First-principles data

At the rev-vdW-DF2 level, rhombohedral SnSb2Te4 in R-3m (remark: doubtful: the gap is so narrow that the bands may be crossed or inverted) shows a computed Eg (direct) of 0.085 eV.

According to HSE06@PBE, a two-dimensional (2D) nanosheet of monoclinic ordered MoS1.5Se0.5 in C2/m (1L) has a computed Eg (direct) of 2.234 eV.

At the PW91 level, trigonal CaSr2F6 in P-3m1 shows a computed Eg (direct) of 7.455 eV.

According to r²SCAN, the (010) surface of orthorhombic Au2O3 in Fdd2 (film thickness 12.8 Å) has a computed Eg (direct) of 0.492 eV.

According to PBEsol+D3(BJ)+SOC, Ga2TeSe in R3m has a computed Eg (direct) of 0.267 eV. Measurements on GaTe0.5Se0.5 (alloy, monoclinic, C2/m) find a band gap of 1.8 eV (nanostructure, photoluminescence).

According to PBE0@PBE, the (0001) surface of InGaO3 in R-3 (14.1 Å film) has a computed Eg (direct) of 4.064 eV. As measured, bulk InGaO3 (β-Ga2O3 type, C2/m) has a band gap of 3.3 eV (approximate).

According to HSE06@PBE, orthorhombic AuKS in Cmcm has a computed Eg (direct) of 3.165 eV.

At the HSE06@PBE level, the (010) surface of Ta2O5 in Pmmn (19.7 Å film) shows a computed Eg (direct) of 3.911 eV. In the lab, bulk Ta2O5 (Amm2) shows a band gap of 4.0 eV (powder, diffuse reflectance).

According to HSEsol, a two-dimensional (2D) nanosheet of monoclinic As2Se3 in P21/c (1L) has a computed Eg (direct) of 2.457 eV. Experimentally, bulk As2Se3 (phase not stated) has a smallest direct gap of 2.0 eV (single crystal, 300 K, optical absorption).

At the PBE level, the (110) surface of zinc-blende SiGe in F-43m (7.9 Å film, hydrogen-capped) shows a computed Eg (direct) of 1.269 eV.

According to HSE06, a two-dimensional (2D) nanosheet of rhombohedral Bi2Te2Se in R-3m (1L) has a computed Eg (direct) of 1.720 eV. In experiments on Bi2Te2Se (R-3m), the band gap is 0.3 eV (n-type).

At the LDA level, rhombohedral HfCaO2F2 in R3m shows a computed Eg (direct) of 5.600 eV.

At the revPBE+D3 level, the (10-10) surface of layered hexagonal AlN in P63/mmc (film thickness 8.6 Å) shows a computed Eg (direct) of 1.851 eV. When AlN (F-43m) is measured, the smallest direct gap is 5.93 eV (film, spectroscopic ellipsometry).

At the HSE06+D3(BJ) level, a sheet of rhombohedral BiI3 in R-3 (1 layer) (remark: doubtful: the k-points may have missed a band edge, or a crossing of bands) shows a computed Eg (direct) of 3.506 eV. As measured, bulk BiI3 (R-3) has a smallest direct gap of 1.96 eV (single crystal, spectroscopic ellipsometry).

According to PBE, a two-dimensional (2D) nanosheet of monoclinic Ge4S2SeTe in Pm (1L) has a computed Eg (direct) of 0.690 eV.

According to HSE06, the (11-20) surface of CsCd4P3 in R-3m (10.9 Å film) has a computed Eg (direct) of 0.799 eV.

According to PBEsol, the (11-20) surface of trigonal Ga2NP in P3m1 (film thickness 7.1 Å) has a computed Eg (direct) of 1.004 eV.

At the PW91 level, the (11-20) surface of InGaAsSb in R3m (4.4 Å film) shows a computed Eg (direct) of 1.478 eV.

According to HSE06@PBE, monoclinic ordered GaSe0.75S0.25 in Cm has a computed Eg (direct) of 1.897 eV.

According to r2SCAN0, the (11-20) surface of trigonal ordered In0.5Ga0.5As in P3m1 (film thickness 6.2 Å) has a computed Eg (direct) of 2.404 eV. When bulk In0.5Ga0.5As (alloy, F-43m) is measured, the band gap is 0.81 eV.

According to HSE06@PBE, rhombohedral Mg2AsI in R3m has a computed Eg (direct) of 1.516 eV.

According to PBEsol, the (100) surface of monoclinic Zn3Hg2MgO6 in C2 (film thickness 10.1 Å) has a computed Eg (direct) of 0.747 eV.

At the HSE06@PBE level, a sheet of 2H-WS2 in P63/mmc (3 layers) shows a computed Eg (direct) of 2.292 eV. In the lab, bulk WS2 (P63/mmc) shows a smallest direct gap of 1.97 eV (spectroscopic ellipsometry).

According to PW91, the (11-20) surface of rhombohedral ordered InP0.5Sb0.5 in R3m (film thickness 4.4 Å) has a computed Eg (direct) of 1.687 eV.

According to PBEsol, trigonal MgGeN2 in P3m1 has a computed Eg (direct) of 0.191 eV. In experiments on MgGeN2 (Pna21), the band gap is 4.28 eV (film, optical transmittance).

According to HSE06, rhombohedral BiSbTe3 in R3m has a computed Eg (direct) of 0.326 eV.

According to LDA, trigonal ordered InSe0.5S0.5 in P-3m1 has a computed Eg (direct) of 0.354 eV.

At the optB88-vdW level, monoclinic Pb6SeS5 in C2/m shows a computed Eg (direct) of 0.456 eV.

According to HSE06@PBE, the (010) surface of monoclinic GaInPAs in Cm (film thickness 4.1 Å) has a computed Eg (direct) of 2.596 eV.

According to HSEsol, monoclinic TiS3 in P21/m has a computed Eg (direct) of 1.105 eV. In the lab, TiS3 (P21/m) shows a band gap of 1.0 eV.

According to HSEsol, tetragonal AlIn2As3 in I-4m2 has a computed Eg (direct) of 0.984 eV.

According to PBEsol, the (11-20) surface of Al2AsBi in P3m1 (8.5 Å film) has a computed Eg (direct) of 1.088 eV.